Calculated properties

compound & symmetry & method & formation energy from the elements [eV/atom] & observed \\
\hline
orthorhombic BaSn2S5 & No. 56 & HSE06 hybrid DFT & -0.94 & - \\
trigonal CaZn2P2 & No. 164 & BLYP & -0.75 & - \\
nitrate of potash phase II & - & r²SCANh & -1.04 & formation enthalpy -494.5 kJ/mol (niter, 298 K) \\
monoclinic Ag2MoI4O14 & No. 15 & revTPSS & -0.54 & - \\
C15 YIr2 & - & optB86b-vdW & -0.82 & formation enthalpy -178.2 kJ/mol, or -0.6156 eV/atom (powder, direct synthesis calorimetry at 1473 K) \\
TaMn2 Laves phase & - & r2SCAN meta-GGA & -0.10 & formation enthalpy -43 kJ/mol (give or take 0.026, by direct synthesis calorimetry) \\
lacunar spinel AlV4S8 & No. 216 & RPBE & -0.92 & - \\
hexagonal PbTaSe2 & No. 187 & HSE06, corrected for spin-orbit coupling & -0.76 & - \\
brown phase BaNd2CuO5 & - & RPBE & -2.39 & - \\
tetragonal Nb5Ga3 & No. 140 & vdW-DF3-opt2 & -0.33 & formation enthalpy -212 kJ/mol (give or take 0.018, by direct synthesis calorimetry) \\
TaNi3 & P21/m & vdW-DF2 & -0.35 & - \\
Ruddlesden-Popper Sr2TiO4 & I4/mmm & BLYP & -3.18 & formation enthalpy -2288 kJ/mol (298 K, Kubaschewski's thermochemical tables) \\
cubic Ca3Al2Si3O12 & No. 230 & BEEF-vdW & -3.06 & formation enthalpy -6638.3 kJ/mol (grossular, 298 K) \\
trigonal CaZn2N2 & No. 164 & DFT (PBEsol) & -0.49 & - \\
monoclinic tantalum(IV) chloride & No. 12 & rev-vdW-DF2 & -1.49 & formation enthalpy -705 kJ/mol (monoclinic, 298 K) \\
half-Heusler HfPtSn & - & MS2 & -0.96 & - \\
rock-salt LaSe & Fm-3m & DFT (PBEsol) & -2.02 & formation enthalpy -398.5 kJ/mol (298.15 K, derived from measured atomisation enthalpy, Knudsen effusion mass spectrometry) \\
orthorhombic Mn3B4 & No. 71 & BEEF-vdW & -0.42 & formation enthalpy -236.4 kJ/mol (orthorhombic, 298 K) \\
chalcopyrite MgSiP2 & I-42d & HSEsol & -0.49 & - \\
rock-salt SnTe & Fm-3m & PET-OMATPES (a learned potential that was trained on r²SCAN), at its own relaxed structure and not DFT's & -0.27 & formation enthalpy -60.6 kJ/mol, or -0.314 eV per atom (give or take 0.043, at 298 K, by mass spectrometry of the vapour) \\
CsDyZnTe3 & Cmcm & PBE+D3 & -1.07 & - \\
zinc-blende InSb & F-43m & HSE06 hybrid DFT & -0.23 & formation enthalpy -30.5 kJ/mol (zincblende, 300 K) \\
alpha-tin(II) selenide & No. 62 & vdW-DF-cx & -0.45 & formation enthalpy -21.5 kcal/mol (298 K) \\
orthorhombic Cs2AgF4 & No. 64 & BLYP & -2.18 & - \\